Computed values

evGW0@r2SCAN gives monoclinic Cd$_3$Se$_3$Te$_2$Zn$_2$ in Cm (-0.75% uniaxial strain parallel to [100]) a calculated smallest direct gap of 1.599 eV.
PET-OMat-S (machine-learned potential) gives tetragonal Ag$_8$Sn in I4/mmm a frequency of the lowest Γ-point optical mode (negative values denote imaginary frequencies) of 71.23 cm⁻¹.
Experiment gives C12H10Cl2HgN2O4 (P-1) a volume of 11.63 Å³/atom (298 K, diffraction). rVV10 predicts that triclinic C$_{12}$H$_{10}$Cl$_2$HgN$_2$O$_4$ in P$\bar{1}$ has a V/N of 11.1 Å³/atom.
MACE-MPA-0 (machine-learned potential) gives monoclinic Pd$_4$TiV in C2/m a frequency of the lowest Γ-point optical mode (negative values denote imaginary frequencies) of 90.73 cm⁻¹.
r2SCAN meta-GGA predicts that YIn2AlN4 in P4/mmm has a conduction-band effective mass of 0.10 mₑ.
MEAM (force field) predicts that hcp Ni in P63/mmc (+3% uniaxial strain along [0001]) has a total energy per atom referenced to zero strain of 9.679 meV per atom and a uniaxial stress (tension positive) of 9.295 GPa.
HSEsol gives C4Cl6Ge2O4Ru in P21/c (at 4 GPa) a calculated smallest direct gap of 4.330 eV.
PET-MAD-S 1.6 (machine-learned potential) gives tetragonal Pd$_4$RuZn$_5$ in P4/mmm a formation energy of -0.47 eV atom⁻¹.
rigid-ion Morse (force field) gives rhombohedral Al$_4$GeO$_{14}$Si$_3$ in R$\bar{3}$m a frequency of the lowest Γ-point optical mode (negative values denote imaginary frequencies) of -112.5 cm⁻¹.
r2SCAN+D3(BJ) gives C18H10Cl2O2S2 in P21/c a conduction-band effective mass of 1.56 mₑ.
HSE06 hybrid DFT gives rhombohedral In$_2$Se$_6$Zn$_3$ in R3 (+2.25% strain along the [11$\bar{2}$0] axis, no transverse cell relaxation) a calculated smallest direct gap of 1.856 eV, a directionally averaged hole effective mass (harmonic mean) of 0.409 mₑ, a total energy per atom referenced to zero strain of 2.626 meV per atom and a uniaxial stress (tension positive) of 1.504 GPa.
r2SCAN meta-GGA predicts that La3ScPt4 in P4/mmm has a C$_{44}$ of 14.51 GPa, a polycrystalline Poisson's ratio ν (Hill average) of 0.403, a polycrystalline longitudinal sound velocity of 3.383 km/s, a transverse acoustic velocity v$_T$ in polycrystalline form of 1.363 km/s and a Debye temperature derived from elastic moduli of 162.6 K.